Calculated properties

When LaBO3 (space group R3m) is calculated with r2SCAN+rVV10, the volume per atom is 12.0 A^3/atom. In experiments on LaBO3 (Pnma), the volume is 12.39 Å³/atom (296 K, diffraction).